Computed values

* B1 RbBr, at 3 GPa: GW (G₀W₀@PBE) theoretical minimum direct band gap 7.102 eV [measured: RbBr (rock salt, Fm-3m) at ambient pressure: band gap = 7.2 eV (mostly low-temperature values)]
* Li3Sb (Fm-3m), +3.6% shear strain between [001] and [110]: GW (G₀W₀@LDA) theoretical minimum direct band gap 2.942 eV [measured: Li3Sb (Fm-3m): smallest direct gap = 3.1 eV (film, optical)]